- orthorhombic NbMo3Se8 (space group Pmm2, #25), biaxial ε_∥ = -1.5%, (001) plane: GFN1-xTB (tight binding) (remark: doubtful: it relaxed to a cell whose proportions differ from the given one's by over 8%) near-Fermi-level density of states (DOS, window half-width ≈ 0.4 eV) 0.318 states/eV per atom, ΔE vs. the undeformed cell 3.190 meV per atom, mean in-plane stress σ_∥ (positive = tensile) -1.909 GPa
- hexagonal HfTaAl3C4 (space group P-6m2, #187), +0.8% strain applied along the [1-100] axis: PBEsol near-Fermi-level density of states (DOS, window half-width ≈ 0.4 eV) 0.134 states/eV per atom, ΔE vs. the undeformed cell 0.741 meV per atom, uniaxial stress σ (positive in tension) 2.770 GPa
- Nb2WMoSe8 (space group Imm2), +1% biaxial strain in the (010) plane: GFN1-xTB (tight binding) near-Fermi-level density of states (DOS, window half-width ≈ 0.4 eV) 0.542 states/eV per atom, ΔE vs. the undeformed cell 1.723 meV per atom, mean in-plane stress σ_∥ (positive = tensile) 1.406 GPa
- Hf3ZrNb2N6 (space group P3m1), +2.4% biaxial strain in the (0001) plane, other dimensions held: optB88-vdW near-Fermi-level density of states (DOS, window half-width ≈ 0.4 eV) 0.393 states/eV per atom
- hexagonal W2MoReS8 (space group P-6m2, #187), [1-100]–[11-20] shear strain: +3%: optB88-vdW near-Fermi-level density of states (DOS, window half-width ≈ 0.4 eV) 0.277 states/eV per atom
- Ru4Pt2NiAl7 (space group P4mm), -1.6% uniaxial strain along [110]: r2SCAN near-Fermi-level density of states (DOS, window half-width ≈ 0.4 eV) 0.416 states/eV per atom, ΔE vs. the undeformed cell 3.367 meV per atom, uniaxial stress σ (positive in tension) -5.073 GPa
- rhombohedral YFe3 (space group R-3m, #166): PBEsol near-Fermi-level density of states (DOS, window half-width ≈ 0.4 eV) 1.040 states/eV per atom, electron spin polarization in an energy window around E_F -11.15 %, maximum local spin moment 1.950 μ_B [experimental value: ordered moment 1.77 μB (polycrystal, for Fe, 2 K, mean over Fe sites)]
- tetragonal MgCu2O3 (space group P4mm, #99), pressure: 3 GPa: LDA (remark: doubtful) near-Fermi-level density of states (DOS, window half-width ≈ 0.4 eV) 0.316 states/eV per atom
- TiSn3Se8 (space group P2/m), +1.5% biaxial strain in the (100) plane: vdW-DF2 (remark: doubtful: it relaxed to a cell whose proportions differ from the given one's by over 8%) near-Fermi-level density of states (DOS, window half-width ≈ 0.4 eV) 0.660 states/eV per atom, ΔE vs. the undeformed cell 2.459 meV per atom, mean in-plane stress σ_∥ (positive = tensile) 0.894 GPa
- NbSn3S8 (space group P-6m2), on the lattice of NbSn3Se8: LDA (remark: doubtful) near-Fermi-level density of states (DOS, window half-width ≈ 0.4 eV) 0.390 states/eV per atom
- LaSn2 (space group Cmce): revTPSS near-Fermi-level density of states (DOS, window half-width ≈ 0.4 eV) 0.653 states/eV per atom
- orthorhombic HfTa3O8 (space group Cmmm, #65): r2SCAN (remark: doubtful) near-Fermi-level density of states (DOS, window half-width ≈ 0.4 eV) 0.806 states/eV per atom